First-principles data

Within r2SCAN, AlCo9V2 (P4/mmm) is found to have a volume magnetization μ0M of 0.70 T and a spin polarization ratio at the Fermi level of -85 %.
Within r2SCAN, langasite-type SNGS is found to have an ab-plane effective electron mass of 8.0 m0 and an electron effective mass along c of 0.61 m0.
Within r2SCAN+rVV10, Tl3Br5Cl (C2/m) is found to have an average net Bader charge per Tl atom of 0.96 e, an average net Bader charge per Br atom of -0.46 e and an average net Bader charge per Cl atom of -0.60 e.
Mo5W2Nb5 (C2/m) was studied in r2SCAN, where its hyperbolic bandwidth equals 0.00 eV and its avg. Im ε_inter for λ from 800 to 2500 nm equals 39.
Within r2SCAN, AgZrSc (C2/m) is found to have a ħω_p (intraband, unscreened) of 2.61 eV, a lowest principal unscreened plasma frequency of 2.50 eV, a lowest plasmon frequency of 11.77 eV, a localized surface plasmon resonance quality factor −ε1/ε2 at 633 nm of 0.21, a solar energy absorption of an opaque layer of 39 % and a visible light transmittance of a 10 nm film of 22 %.
NaCrPuO6 (P21/c) was studied in r2SCAN, where its density of states effective mass for electrons equals 15 m0, its effective conduction band density of states (300 K) equals 1.5e+21 per cm³, its spacing of the two lowest conduction bands in the spin channel of the CBM equals 0.00 eV, its hole DOS mass mdh equals 22 m0, its VB effective density of states at room temperature equals 2.6e+21 per cm³ and its energy separation to the next valence band of the same spin equals 0.00 eV.
Within r2SCAN, Al2V3Ti (P4/nmm) is found to have an average net Bader charge per Ti atom of 0.84 e, an average net Bader charge per V atom of -0.01 e and an average net Bader charge per Al atom of -0.41 e.
Mg2Se3O8 (C2/c) was studied in r2SCAN, where its avg. Bader vol. (Mg) equals 4.8 Å³, its avg. Bader vol. (Se) equals 15.9 Å³ and its avg. Bader vol. (O) equals 15.5 Å³.
TlHgY (P-3m1) was studied in r2SCAN, where its L* equals 81, its a* value equals 0.00, its b* coordinate in CIELAB colour space equals 1 and its C* value in CIELAB color space equals 1.
As measured, Ni5Te4O12Cl2 (C2/c) has a volume of 14.85 Å³/atom (diffraction). Ni5Te4O12Cl2 (C2/c) was studied in r2SCAN+U+rVV10, where its V/N equals 15 Å^3/atom.
Within r2SCAN, Ti2NiPdCu2Al2 (P-4m2) is found to have a D(EF) of 0.44 per eV per atom.
Within r2SCAN + SOC, hafnium oxysulfide (P4/nmm) is found to have a spin splitting of the valence band of 0.00 meV, a k-linear spin-splitting coefficient of the valence band of 0.00 eV Å, a spin splitting of the conduction band of 0.00 meV and a SOC-induced spin-splitting parameter α (conduction band) of 0.00 eV Å.
GaSi3C3N (Pm) was studied in r2SCAN shifted to the HSE06 gap, where its b-axis refractive index at 589 nm equals 2.48, its refractive index at 589 nm for light polarized along c equals 2.48 and its refractive index na at 589 nm equals 2.54.
La2Zn2In (P4/mbm) was studied in r2SCAN, where its bulk modulus under hydrostatic loading equals 51.6 GPa.
ZnMg4Ca5 (P4/mmm) was studied in r2SCAN, where its ρλ along the worst axis equals 12.4 ×10⁻¹⁶ Ω m².
Within r2SCAN, PdCa2Si2 (C2/m) is found to have a V/N of 21 Å^3/atom.